Fe$_{2}$PtNi in P2/m, +0.75% (001) biaxial strain
functional: PBE
density of states N(E) averaged over approximately E$_{F}$ ± 0.2 eV: 0.918 states/eV per atom
mean carrier speed at the Fermi energy: 3.018 10⁵ m/s
near-E$_{F}$ spin polarization: -61.22 %
largest local magnetic moment (spin contribution): 2.825 μB
strain energy E$_{s}$: 1.738 meV atom⁻¹
average of the two in-plane principal stresses (tension taken as positive): 2.783 GPa

WMoN2Cl2 in P-6m2, at 5 GPa
functional: r2SCAN+rVV10
density of states N(E) averaged over approximately E$_{F}$ ± 0.2 eV: 0.668 states/eV per atom

NbTa2 in P-3m1
functional: LDA
density of states N(E) averaged over approximately E$_{F}$ ± 0.2 eV: 1.317 states/eV per atom

rock-salt TiC in Fm-3m
functional: PBE
density of states N(E) averaged over approximately E$_{F}$ ± 0.2 eV: 0.150 states/eV per atom
mean carrier speed at the Fermi energy: 5.697 10⁵ m/s
Voigt–Reuss–Hill shear modulus: 178.9 GPa
VRH-averaged elastic modulus E: 434.1 GPa
C$_{11}$: 513.5 GPa
C$_{12}$: 121.2 GPa
expt.: shear modulus = 182 GPa (cubic, polycrystal, 293 K), Young's modulus = 451 GPa (fcc), C11 = 513 GPa (single crystal, 298 K), C12 = 113 GPa (NaCl structure)

Cu3Au-type NaPb$_{3}$
functional: PBE
remark: doubtful
density of states N(E) averaged over approximately E$_{F}$ ± 0.2 eV: 0.535 states/eV per atom
mean carrier speed at the Fermi energy: 5.733 10⁵ m/s

Sr3Fe2O5 in Immm
functional: optB86b-vdW
density of states N(E) averaged over approximately E$_{F}$ ± 0.2 eV: 0.503 states/eV per atom
near-E$_{F}$ spin polarization: -69.84 %
largest local magnetic moment (spin contribution): 2.283 μB
expt.: ordered moment = 2.76 μB (for Fe, 1.4 K, neutron powder diffraction)

L12 LaTl$_{3}$ in Pm$\bar{3}$m
functional: WC
density of states N(E) averaged over approximately E$_{F}$ ± 0.2 eV: 0.534 states/eV per atom
mean carrier speed at the Fermi energy: 6.349 10⁵ m/s

AuPdZn$_{2}$ in Fm$\bar{3}$m
functional: r2SCAN
density of states N(E) averaged over approximately E$_{F}$ ± 0.2 eV: 0.292 states/eV per atom
mean carrier speed at the Fermi energy: 12.11 10⁵ m/s

MoFe$_{3}$Ge$_{4}$ in R3
functional: RPBE
density of states N(E) averaged over approximately E$_{F}$ ± 0.2 eV: 0.947 states/eV per atom
near-E$_{F}$ spin polarization: -32.42 %
largest local magnetic moment (spin contribution): 1.587 μB

MoPtS$_{4}$ in P2/m
functional: optB86b-vdW
density of states N(E) averaged over approximately E$_{F}$ ± 0.2 eV: 0.554 states/eV per atom

Fe$_{3}$Rh in Fm$\bar{3}$m
functional: PBEsol
density of states N(E) averaged over approximately E$_{F}$ ± 0.2 eV: 0.654 states/eV per atom
mean carrier speed at the Fermi energy: 2.840 10⁵ m/s
near-E$_{F}$ spin polarization: -3.84 %
largest local magnetic moment (spin contribution): 2.790 μB

Pb$_{4}$C$_{3}$Ge in P$\bar{4}$m2
functional: r2SCAN
remark: doubtful
density of states N(E) averaged over approximately E$_{F}$ ± 0.2 eV: 0.171 states/eV per atom

PdAuSn8 in C222
functional: PBE
remark: doubtful
density of states N(E) averaged over approximately E$_{F}$ ± 0.2 eV: 0.441 states/eV per atom

TaWS$_{4}$ in P$\bar{6}$m2, +1% (0001) biaxial strain, out-of-plane dimension fixed
functional: optB88-vdW
density of states N(E) averaged over approximately E$_{F}$ ± 0.2 eV: 0.409 states/eV per atom
strain energy E$_{s}$: 3.193 meV atom⁻¹
average of the two in-plane principal stresses (tension taken as positive): 2.656 GPa

Ni2AgCu3 in Pm, +2.4% biaxial strain in the (001) plane
functional: LAK
density of states N(E) averaged over approximately E$_{F}$ ± 0.2 eV: 0.602 states/eV per atom

MnRu$_{2}$CoGe$_{2}$ in P3m1
functional: LAK
density of states N(E) averaged over approximately E$_{F}$ ± 0.2 eV: 0.404 states/eV per atom
near-E$_{F}$ spin polarization: 34.43 %
largest local magnetic moment (spin contribution): 3.568 μB